Simulation summary

formula	space group	system	theory	remark	highest zone-center phonon frequency [cm-1]	measured
B$_{3}$Al$_{4}$NAs$_{6}$	R3m	-	PET-OMAD-S+D3(BJ) (machine-learned potential)	without LO-TO splitting	933	-
TiSnS$_{4}$	P$\bar{3}$m1	+1.6% equibiaxial strain in (0001)	SevenNet-0+D3(BJ) (machine-learned potential)	without LO-TO splitting	323	-
ScGaN$_{2}$	P$\bar{4}$m2	-	GGA-PBE	without LO-TO splitting	623	-
Cu$_{3}$AsSe$_{3}$S	R3m	-	PET-OMat-S (machine-learned potential)	without LO-TO splitting	302	-
MgAs$_{2}$TiS$_{6}$	R3	-	PET-OMat-S (machine-learned potential)	without LO-TO splitting	363	-
MgZn$_{2}$Te$_{3}$	Imm2	(001) in-plane biaxial strain of +3%, no out-of-plane cell relaxation	GGA-PBEsol	without LO-TO splitting	236	-
orthorhombic Sn4SSeTe2	Pmm2	-	GGA-PBE	without LO-TO splitting	173	-
alpha-silicon nitride	-	-2.4% equibiaxial strain in (0001)	r2SCAN+D3(BJ)-ATM	without LO-TO splitting	1089	unstrained Si3N4 (P31c): highest zone-centre phonon = 1034 cm⁻¹ (powder, Raman spectroscopy at room temperature)
Na3Bi	Fm-3m	-	GGA-PBEsol	without LO-TO splitting	156	-
SnP	I4mm	-	GGA-PBE	without LO-TO splitting	230	-
BAlP$_{2}$	P$\bar{4}$m2	-	GGA-PBE	without LO-TO splitting	656	-
CuCoPtNi	Pmmm	-	PET-OMat-S (machine-learned potential)	without LO-TO splitting	235	-
1T-platinum diselenide	P$\bar{3}$m1	-	LDA	without LO-TO splitting	218	-
CaPd$_{2}$ZrSn$_{2}$	R3m	-	SevenNet-l3i5 (machine-learned potential)	without LO-TO splitting	181	-
Mo$_{6}$Cu$_{7}$	R$\bar{3}$m	-	MACE-MPA-0 (machine-learned potential)	without LO-TO splitting	325	-
TaCo$_{3}$	Pm$\bar{3}$m	in the TaRu$_{3}$ lattice	MACE-MPA-0 (machine-learned potential)	without LO-TO splitting	125	-
Li$_{3}$Cd	Fm$\bar{3}$m	in the Li$_{3}$Pt lattice	GGA-PBEsol	without LO-TO splitting	456	-
CsKCa$_{2}$P$_{2}$	Pmmm	-	LDA	without LO-TO splitting	268	-
SrFePb$_{2}$S$_{6}$	I$\bar{4}$2m	-	SevenNet-l3i5 (machine-learned potential)	without LO-TO splitting	535	-
GeSnO$_{4}$	P2$_{1}$/c	(001) in-plane biaxial strain of +1.6%, no out-of-plane cell relaxation	GGA-PBE	without LO-TO splitting	705	-
titanium(II) sulfide (TiS)	P$\bar{6}$m2	under uniaxial strain of +2% in the [0001] direction, other dimensions fixed	GFN1-xTB (tight binding)	without LO-TO splitting	275	-
wurtzite GaSb	P63mc	-	PW91	without LO-TO splitting	213	GaSb (F-43m): highest zone-centre phonon = 226 cm⁻¹ (by Raman scattering, on a bulk sample)
HgZnTe$_{2}$	P$\bar{4}$m2	uniaxially strained by -1.5% along [001]	PET-OMat-S (machine-learned potential)	without LO-TO splitting	159	-
GeSi$_{5}$	P3m1	at 3 GPa	PET-OMAD-S (machine-learned potential)	without LO-TO splitting	513	-